lithium scandium oxide (I41/amd) | DFT-PBEsol (remark: without LO-TO splitting) | highest Γ-point phonon frequency: 510 cm-1
Cd3Pd2 (P-3m1) | PET-OMAD-S (machine-learned potential) (remark: without LO-TO splitting) | highest Γ-point phonon frequency: 187 cm-1
In2PdNi3 (P-6m2) | DFT-PBEsol (remark: without LO-TO splitting) | highest Γ-point phonon frequency: 286 cm-1
hcp Sc (P63/mmc), -1.5% uniaxial strain along [0001] | DFT-PBEsol (remark: without LO-TO splitting) | highest Γ-point phonon frequency: 248 cm-1; vs observed: unstrained Sc (P63/mmc): highest zone-centre phonon 230.5 cm⁻¹ (inelastic neutron scattering)
Al2NiRu (P4/mmm) | DFT-PBEsol (remark: without LO-TO splitting) | highest Γ-point phonon frequency: 387 cm-1
PbGe (F-43m) | DFT-PBEsol (remark: without LO-TO splitting) | highest Γ-point phonon frequency: 178 cm-1
GaIn2N3 (P-3m1), biaxially strained by +3% in the (0001) plane | DFT-PBEsol (remark: without LO-TO splitting) | highest Γ-point phonon frequency: 518 cm-1
hafnium silicon selenide (P4/nmm) | PET-OMAD-S (machine-learned potential) (remark: without LO-TO splitting) | highest Γ-point phonon frequency: 332 cm-1
Zn3CaO4 (P-43m) | PBE+D3(BJ) (remark: without LO-TO splitting) | highest Γ-point phonon frequency: 514 cm-1
α-Ta2C (P-3m1), at 6 GPa | rev-vdW-DF2 (remark: without LO-TO splitting) | highest Γ-point phonon frequency: 671 cm-1
L12 Cu3Pt, -1.2% strain applied along the [001] axis | DFT-r2SCAN (remark: without LO-TO splitting) | highest Γ-point phonon frequency: 236 cm-1
ordered Ta0.5Nb0.5C (P4/mmm) | DFT-PBEsol (remark: without LO-TO splitting) | highest Γ-point phonon frequency: 610 cm-1
Al2IrLi (Fm-3m) | DFT (LDA) (remark: without LO-TO splitting) | highest Γ-point phonon frequency: 449 cm-1
BGaAl2N4 (I-4) | PET-OMat-S (machine-learned potential) (remark: without LO-TO splitting) | highest Γ-point phonon frequency: 779 cm-1
Al4PN3 (R3m) | PET-OMat-S (machine-learned potential) (remark: without LO-TO splitting) | highest Γ-point phonon frequency: 729 cm-1
B3 zinc monoxide, biaxially strained by +0.75% in the (001) plane | DFT-PBEsol (remark: without LO-TO splitting) | highest Γ-point phonon frequency: 385 cm-1; vs observed: ZnO (P63mc): highest zone-centre phonon 552 cm⁻¹ (the silent B1 mode, at 10 K, by inelastic neutron scattering, on a single crystal)
w-aluminium nitride, at a pressure of 2 GPa | MEAM (force field) (remark: without LO-TO splitting) | highest Γ-point phonon frequency: 817 cm-1; vs observed: AlN (F-43m): highest zone-centre phonon 646 cm⁻¹ (film, infrared spectroscopic ellipsometry)
wurtzite CdTe (P63mc) | DFT-PBEsol (remark: without LO-TO splitting) | highest Γ-point phonon frequency: 145 cm-1; vs observed: CdTe (F-43m): highest zone-centre phonon 141 cm⁻¹ (Raman scattering)
rock-salt scandium monoarsenide (Fm-3m), under biaxial strain of +2.4% in the (001) plane, other dimensions fixed | DFT-PBEsol (remark: without LO-TO splitting) | highest Γ-point phonon frequency: 248 cm-1
Al3Ag (P-6m2) | DFT-PBEsol (remark: without LO-TO splitting) | highest Γ-point phonon frequency: 302 cm-1
AlAuSc (P63mc) | PET-OMat-S (machine-learned potential) (remark: without LO-TO splitting) | highest Γ-point phonon frequency: 309 cm-1
β-cristobalite-type germanium oxide (I-42d) | DFT-PBEsol (remark: without LO-TO splitting) | highest Γ-point phonon frequency: 895 cm-1; vs observed: GeO2 (rutile-type, P42/mnm): highest zone-centre phonon 873 cm⁻¹ (300 K, micro-Raman spectroscopy)
AlB2-type scandium diboride | DFT-PBEsol (remark: without LO-TO splitting) | highest Γ-point phonon frequency: 779 cm-1
Al3Rh (P-6m2) | DFT-PBEsol (remark: without LO-TO splitting) | highest Γ-point phonon frequency: 351 cm-1